Calculated properties

In the lab, Mo2TeSe3 (alloy, P63/mmc) shows an optical gap of 1.42 eV (1 layer, photoluminescence peak). At the HSE06+D3 level, trigonal Mo₂TeSe₃ (space group P3m1) shows a calculated band gap of 0.93 eV.
According to r²SCAN, tetragonal La₁₆IrSi₁₁ (space group P4̄) has a formation energy of -0.75 eV per atom.
At the r²SCAN level, orthorhombic BaPtCuAl₅ (space group Imm2) shows a net magnetic moment of 0.00 μB per atom.
At the r²SCAN level, rhombohedral Ba₃Nb₂O₈(011̄5) surface (space group R3̄) shows a surface energy of 0.56 J/m².
At the HSE level, orthorhombic Cs₂SnP₂ (space group Ibam) shows a calculated least direct gap of 2.42 eV and a calculated band gap with spin-orbit coupling of 2.09 eV.
At the HSE level, hexagonal LuGaO₃ (space group P6₃/mmc) shows a calculated least direct gap of 4.56 eV.
At the r²SCAN level, orthorhombic Cr₅Si(131) surface (space group Cmmm) shows a surface energy of 2.23 J/m².
At the the study of a defect (r2SCAN, against HSE06's band edges) level, interstitial iron in orthorhombic strontium orthostannate (space group Cmce) shows a defect's formation energy in mid-gap, under the growth that favours it of 1.71 eV and an interstitial's formation energy in mid-gap, from its element of 1.71 eV.
At the HSE06+D3 level, a neutral vacant selenium site in trigonal Mg₂In₂Se₅ (space group P3̄m1) shows a change of the net moment by a vacancy of 0.00 μB.
At the r²SCAN level, Mn₂GaC MAX phase(0001) surface (remark: on the Mn side of (0001), next to Mn) shows a barrier to splitting gaseous N2 in r2SCAN of 1.46 eV, a barrier to splitting adsorbed N2 in r2SCAN of 2.14 eV, a transition-state energy for splitting N2 in r2SCAN of 1.461 eV and an energy of N2's fragments side by side in r2SCAN of -0.49 eV.
According to r2SCAN+rVV10, UFeB4 (space group Pbam) has a net magnetic moment of 0.46 μB per atom.
According to GGA-PBEsol, hexagonal Hf₅Al₃N (space group P6₃/mcm) has a bulk modulus of 133 GPa.
At the r²SCAN level, tetragonal Y₂Sc₂Ga₂O (space group I4/mmm) shows a bulk modulus of 87 GPa.
According to r²SCAN, a single magnesium impurity atom in tetragonal Hf₄TaN₄ (space group I4/m) has a heat of solution of Mg of 0.74 eV, a heat of solution of Mg at saturation of 0.74 eV and a change of volume by one atom of Mg of 1.0 Å³.
At the r²SCAN level, hexagonal CaAgGe (space group P6̄2m) shows a shear modulus of 34 GPa and a Young's modulus of 87 GPa.
Experimentally, AgGaTe2 (I-42d) has a band gap of 1.35 eV (chalcopyrite). According to an optimally tuned hybrid with spin-orbit coupling, chalcopyrite silver gallium telluride has a calculated band gap of 1.21 eV.
At the r²SCAN level, orthorhombic W₂BeB (space group Amm2) shows a calculated band gap of 0.00 eV.
According to r²SCAN, orthorhombic Y₃Ag₃Ga₈(012) surface (space group Immm) has a work function of 3.93 eV.
According to r²SCAN, tetragonal BaPd₂GeAs (space group I4mm) has a net magnetic moment of 0.00 μB per atom.
At the G0W0 from r2SCAN (with r2SCAN's spin-orbit coupling added) level, AgHg2GaS4 (space group Pmn21) shows a calculated excess of the least direct gap over the band gap by G0W0 with spin-orbit coupling of 0.00 eV.
At the r²SCAN level, orthorhombic BaCu₂In₅(103) surface (space group Immm) (remark: on (103), C next to Cu, O to Ba and In) shows an energy of CO2's fragments side by side in r2SCAN of -0.38 eV.
At the r2SCAN+U level, anatase titania(101) surface shows an adsorption energy of H on an anion of 0.14 eV.
At the r²SCAN level, γ-brass Ag₅Cd₈(321) surface shows a surface energy of 0.87 J/m².
According to r²SCAN, tetragonal RuPdAl₂(110) surface (space group P4/mmm) has a work function of 4.83 eV.